formula	space group	system	method	calculated direct band gap [eV]	measured
Cd3Mg2S4Se	No. 44	-	HSE06	2.612	-
MgZnO2	Pmma	(100) surface, 14.8 Å film	HSE06	4.106	MgZnO2 (alloy, P63mc): band gap = 4.5 eV (film)